Calculated properties

When Pt₂ZnAg (P4/mmm, No. 123) ((001)-plane biaxial strain: -1%) is calculated with DFT (PBEsol) (remark: doubtful), the average DOS within approximately ±0.2 eV of the Fermi level is 0.522 states/eV per atom, the average electron speed at the Fermi level is 5.173 10⁵ m/s and the elastic strain energy is 2.215 meV/atom. We ran DFT (PBEsol) on anatase-type ZrO2 (I41/amd) and found that its heat of formation is -3.52 eV atom⁻¹. When ZrO2 (phase not stated) is measured, the formation enthalpy is -1100.8 kJ/mol (298 K). We ran PBE+D3(BJ) on SbVBr₈ (P2, No. 3) (remark: doubtful: the gap is so narrow that the bands may be inverted) and found that its m_e* is 1.03 m0. We ran BLYP on CuAlNF (P3m1, No. 156) and found that its frequency of the lowest Γ-point optical mode (negative values denote imaginary frequencies) is -64.86 1/cm. We ran DFT (PBEsol) on InGaAl₄N₆ (P3m1, No. 156) ((0001)-plane biaxial strain: -0.75%) and found that its lattice constant a is 3.162 Å, its c lattice constant is 15.63 Å, its density is 4.621 g cm⁻³, its average distance from each atom to its closest neighbor is 1.910 Å, its smallest first-neighbour distance of nitrogen is 1.870 Å and its maximum distance from N to its first-shell neighbors is 2.059 Å. We ran DFT (r2SCAN) on HfN (P6₃/mmc, No. 194) (+3.6% [0001] uniaxial strain, lateral dimensions fixed) and found that its average DOS within approximately ±0.2 eV of the Fermi level is 0.288 states/eV per atom, its elastic strain energy is 25.79 meV/atom and its uniaxial stress (tension positive) is 19.41 GPa. When Ga₄P₃Sb (Amm2, No. 38) is calculated with DFT (PBE), the Hill-averaged shear modulus G_H is 41.91 GPa, the E_Hill is 103.3 GPa, the Poisson's ratio (Voigt–Reuss–Hill average) is 0.232, the estimated Vickers hardness (empirical correlation) is 6.328 GPa, the polycrystalline longitudinal elastic wave velocity v_l is 5.195 km s⁻¹ and the transverse elastic wave velocity in the polycrystal is 3.068 km s⁻¹. We ran DFT-LDA on MnPt₄Ni₃ (P4mm, No. 99) and found that its average DOS within approximately ±0.2 eV of the Fermi level is 1.532 states/eV per atom, its spin polarization around the Fermi energy is -11.08 % and its maximum local spin moment is 3.228 μ_B. When In₂GaAlO₆ (R3, No. 146) is calculated with PBE+D4, the m_e* is 0.22 m0. We ran DFT (PBE) on rutile GeO₂ ((001)-plane biaxial strain: +3%) and found that its perpendicular strain ε_⊥ along the (001) normal is -1.600 %. We ran DFT (PBE) on LaH₃ (Fm3̄m, No. 225) and found that its volume is 10.8 Å^3/atom. When Fe₄B₆O₁₅ (R3, No. 146) is calculated with DFT (r2SCAN), the net magnetization is 0.40 μB per atom. We ran r2SCAN+rVV10 on MgHgI₄ (P4̄m2, No. 115) and found that its heat of formation is -1.01 eV atom⁻¹. We ran AM05 on L12 Fe₃Au and found that its elastic modulus C11 is 232.0 GPa, its elastic modulus C12 is 162.2 GPa, its elastic modulus C44 is 115.8 GPa, its Poisson's ratio (Voigt–Reuss–Hill average) is 0.329, its polycrystalline longitudinal elastic wave velocity v_l is 4.870 km s⁻¹ and its transverse elastic wave velocity in the polycrystal is 2.460 km s⁻¹. When W2Sn2Se7Te (P3m1) is calculated with rev-vdW-DF2, the computed band gap E_g is 0.00 eV. When Pb2HfTiO6 (R3m) is calculated with DFT (PBEsol), the heat of formation is -2.55 eV atom⁻¹. When W₄GaSe₈ (F4̄3m, No. 216) is calculated with DFT (PBE) (remark: doubtful), the average DOS within approximately ±0.4 eV of the Fermi level is 0.383 states/eV per atom. We ran SCAN on rock-salt NbC and found that its volume is 11.2 Å^3/atom. As measured, it has a volume of 11.16 Å³/atom (diffraction). We ran PBE0@PBE on tetragonal SrZrO₃ (-1% strain applied along the [110] axis) and found that its computed smallest valence-to-conduction band gap at the same k-point is 6.291 eV. When PbSiF₆ (R3̄, No. 148) (biaxially strained by +1% in the (101̄0) plane, cell otherwise fixed) is calculated with DFT-LDA, the elastic strain energy is 0.383 meV/atom and the mean in-plane stress σ_∥ (positive = tensile) is 0.740 GPa. When Zr3VN4 (Pm-3m) is calculated with DFT (PBEsol), the computed band gap E_g is 0.00 eV. We ran PET-OMat-S (machine-learned potential) on ZrTa₂WC₄ (Cmmm, No. 65) ((010)-plane biaxial strain: +1%) and found that its elastic strain energy is 4.866 meV/atom and its mean in-plane stress σ_∥ (positive = tensile) is 6.707 GPa. We ran GW (G₀W₀@LDA) on MgZnO₂ (P3m1, No. 156) and found that its computed band gap E_g is 3.70 eV. In experiments on Mg0.5Zn0.5O (alloy), the band gap is 4.5 eV (film, metastable solid solution). We ran DFT (PBEsol) on W3MoO12 (P4mm) (-1.5% biaxial strain in the (001) plane) and found that its mean in-plane stress σ_∥ (positive = tensile) is -6.603 GPa. We ran optB86b-vdW on CSi₃ (R3m, No. 160) ((0001)-plane biaxial strain: +1.2%) and found that its computed band gap E_g is 0.00 eV. When Ge3Si (P-4m2) is calculated with DFT (r2SCAN) (remark: without LO-TO splitting), the maximum zone-center phonon frequency (no LO-TO splitting) is 405 1/cm. When Mg₂Zn₃O₅ (R3m, No. 160) is calculated with rigid-ion Morse (force field) (remark: without LO-TO splitting), the maximum zone-center phonon frequency (no LO-TO splitting) is 710 1/cm. We ran DFT (PBEsol) on SrO (P6₃/mmc, No. 194) (remark: without LO-TO splitting) and found that its maximum zone-center phonon frequency (no LO-TO splitting) is 470 1/cm. Experiment gives SrO (Fm-3m) a highest zone-centre phonon of 227 cm⁻¹ (infrared dielectric response). We ran DFT (PBEsol) on TaVCN (R3m, No. 160) (in the TaNbCN lattice) and found that its average DOS within approximately ±0.2 eV of the Fermi level is 0.496 states/eV per atom and its average electron speed at the Fermi level is 4.120 10⁵ m/s. When YSc₂In₂N₅ (R3̄m, No. 166) ((0001)-plane biaxial strain: -0.8%) is calculated with DFT (PBEsol), the lattice constant a is 3.254 Å, the c lattice constant is 39.95 Å, the density is 6.507 g cm⁻³, the average distance from each atom to its closest neighbor is 2.283 Å, the smallest first-neighbour distance of yttrium is 2.365 Å and the maximum distance from Y to its first-shell neighbors is 2.365 Å. We ran PET-OMat-S (machine-learned potential) on Fe₂PtNi₅ (Pmm2, No. 25) (remark: without LO-TO splitting) and found that its maximum zone-center phonon frequency (no LO-TO splitting) is 270 1/cm. When SnGe₂Se₃ (P3m1, No. 156) is calculated with SevenNet-l3i5 (machine-learned potential), the volume is 25.3 Å^3/atom.